Calculated properties

We ran vdW-DF3-opt2 on half-Heusler HoAuPb and found that its volume is 25.7 Å3/atom. When HoAuPb (F-43m) is measured, the volume is 25.27 Å³/atom (diffraction).
When CaPt3Be2 (P6/mmm) is calculated with r2SCAN, the volume is 15.0 Å3/atom.
When SrRh2Pt3Si3 (Cmcm) is calculated with r2SCAN, the volume is 17.1 Å3/atom.
We ran r2SCAN+U+rVV10 on Fe2O3 (C2/m) and found that its volume is 11.0 Å3/atom. As measured, Fe2O3 (R-3c) has a volume of 10.09 Å³/atom (diffraction).
When CsSnF3 (P213) is calculated with r2SCAN+rVV10, the volume is 25.7 Å3/atom. Experimentally, CsSnF3 (P21/c) has a volume of 22.72 Å³/atom (296 K, diffraction).
We ran PBE on Pt2Si (Fm-3m) and found that its volume is 15.8 Å3/atom. When Pt2Si (I4/mmm) is measured, the volume is 15.49 Å³/atom (diffraction).
When VMnOsSi (F-43m) is calculated with r2SCAN, the volume is 12.1 Å3/atom.
When elpasolite K2NaCrF6 is calculated with r2SCAN+rVV10, the volume is 13.7 Å3/atom. Experiment gives K2NaCrF6 (Fm-3m) a volume of 14.17 Å³/atom (293 K, diffraction).
When Cu3Mo2Cl9 (P1) is calculated with r2SCAN+rVV10, the volume is 21.1 Å3/atom.
We ran r2SCAN+U on NiRhF7 (P-1) and found that its volume is 12.3 Å3/atom.
We ran r2SCAN on ThTaN3 (R3c) and found that its volume is 13.3 Å3/atom.
When Rb2SmScTe4 (R-3m) is calculated with r2SCAN+rVV10, the volume is 36.0 Å3/atom.
When ThIr2B2 (P6222) is calculated with r2SCAN, the volume is 15.1 Å3/atom.
When RbAu(SO4)2 (P-1) is calculated with HSE06, the volume is 15.9 Å3/atom. When RbAu(SO4)2 (P-1) is measured, the volume is 14.54 Å³/atom (diffraction).
We ran r2SCAN on Ta3CoB3 (Cmcm) and found that its volume is 11.0 Å3/atom.
We ran r2SCAN on Na2InSbS4 (P2/m) and found that its volume is 22.0 Å3/atom.
We ran r2SCAN on GeIrO4 (I41md) and found that its volume is 10.0 Å3/atom.
We ran r2SCAN on Cs2NaPd3Tl4 (R3m) and found that its volume is 31.6 Å3/atom.
When Co5Pd (P-62m) is calculated with r2SCAN, the volume is 11.5 Å3/atom.
We ran r2SCAN on W3MoSi8 (C222) and found that its volume is 13.3 Å3/atom.
When Li2ZrN2 (P-3m1) is calculated with r2SCAN+rVV10, the volume is 10.0 Å3/atom.
When K2MnVO4 (Pc) is calculated with r2SCAN+U, the volume is 16.3 Å3/atom.
When Hf3Ta2Ir3C (P63/mcm) is calculated with r2SCAN, the volume is 16.3 Å3/atom.
When Sc3Be3Si2B (P-62m) is calculated with PBE, the volume is 13.7 Å3/atom.